PET-MAD-S 1.6+D3(BJ) (machine-learned potential) run on magnesium sulphide (MgS) (P4_2/mnm), ε_biax = +1% in the (110) plane finished: volume = 23.5 Å³ per atom; vs experiment: unstrained MgS (Fm-3m): volume 17.61 Å³/atom (diffraction)
DFT-r2SCAN run on RhF3 (R-3c) finished: shear modulus (Hill average) = 38.97 GPa, Young's modulus (Hill average) = 98.41 GPa, elastic constant C11 = 109.5 GPa, elastic constant C12 = 28.91 GPa, elastic constant C13 = 59.12 GPa, elastic constant C33 = 120.8 GPa
DFT-HSE06 run on caesium calcium iodide (CsCaI3) (Cmcm), at the lattice parameters of CsPbI3 (remark: without LO-TO splitting) finished: highest zone-center phonon = 167 cm⁻¹
DFT-HSE06 run on IrAgCuGa (F-43m) finished: density of states within about 0.2 eV of the Fermi level = 0.298 states/eV per atom, mean Fermi velocity = 9.242 10⁵ m/s
SevenNet-0 (machine-learned potential) run on Sr3AlO (Pm-3m) (remark: without LO-TO splitting) finished: highest zone-center phonon = 203 cm⁻¹
DFT-HSE06 run on ScPd2Au (P4/mmm) finished: lowest optical phonon at the zone centre (negative if imaginary) = 120.4 cm⁻¹
DFT-r2SCAN run on Sc4PSb3 (Cmmm) finished: formation energy = -1.22 eV per atom
DD-r²SCANH run on AgMg2GaS4 (I-42m) finished: calculated band gap = 4.01 eV